Simulation summary

1. Pd₈Te [I4/mmm]: r²SCAN lattice parameter a 8.318 Å, lattice parameter c 4.052 Å, density 11.60 g/cm^3, nearest-neighbor distance averaged over all atoms 2.760 Å, shortest bond length from Pd to its first coordination sphere 2.757 Å, largest Pd–ligand distance in the first coordination shell 2.835 Å
2. Sn₂CdSe₃ [P3̄m1]: MACE-MPA-0 (machine-learned potential) softest optical mode frequency at q = 0 (negative if unstable) 52.90 cm-1
3. titanium ditelluride [I4/mmm]: rVV10 N(E) within ~0.2 eV of E_F 1.171 states/eV per atom, degree of spin polarisation around E_F 83.31 %, largest atomic spin magnetic moment 1.300 Bohr magnetons
4. Cu₃K₃Sb₂ [R3̄m]: PET-OMAD-S (machine-learned potential) isotropic shear modulus μ (Hill approximation) 10.25 GPa, Hill-averaged Young's modulus 26.54 GPa, second-order elastic constant C11 35.53 GPa, second-order elastic constant C12 13.98 GPa, second-order elastic constant C13 13.56 GPa, second-order elastic constant C33 41.35 GPa
5. Pt₃Co [C2/m]: mBEEF (remark: doubtful: the run may have ended in a false, metastable or unconverged electronic or spin state) net spin moment 0.7 Bohr magnetons per atom [lab value: Co0.25Pt0.75 (Pm-3m): saturation moment per atom = 0.7 μB]
6. CsPSSe₂ [Immm]: PBEsol calculated bandgap energy 1.1 eV
7. Zn₃Mg₂S₄Te [R3m]: evGW0@r²SCAN calculated bandgap energy 1.9 eV
8. ScGa2AlN4 [Pmm2], +3% uniaxial strain along [100]: TPSS calculated minimum vertical band gap 2.697 eV
9. InCaSr₂C [P4/mmm]: r²SCAN formation energy from the elements 0.0 eV atom⁻¹
10. VNbSc₂O₇ [Cm]: LDA largest atomic spin magnetic moment 1.218 Bohr magnetons
11. AlGaB₂N₄ [Amm2], -0.8% isotropic strain within the (001) plane: r²SCAN (remark: without LO-TO splitting) maximum zone-center phonon frequency (no LO-TO splitting) 962 cm-1
12. PtCaSiGe₂ [I4mm], -1.2% isotropic strain within the (110) plane: PBEsol N(E) within ~0.2 eV of E_F 0.316 states/eV per atom, strain-induced change in total energy 2.148 meV/atom, average in-plane normal stress (+ tensile, − compressive) -1.567 GPa
13. In₂ZnCl₄ [C2/m]: r²SCAN+rVV10 electron band mass 0.65 m_e
14. InNb₂ [I4/mmm]: r²SCAN c-axis resistivity scaling figure of merit (ρ_0λ) 45.83 10⁻¹⁶ Ω m²
15. L12 Pd₃Fe [Pm3̄m], under 7.5 GPa: PBEsol+DMFT maximum long-time d-shell magnetic moment in the paramagnetic phase 2.969 Bohr magnetons, instantaneous d-shell moment (maximum over sites) 3.082 Bohr magnetons
16. BaTi2Ir2 [I4/mmm]: PBEsol+DMFT calculated bandgap energy 0.0 eV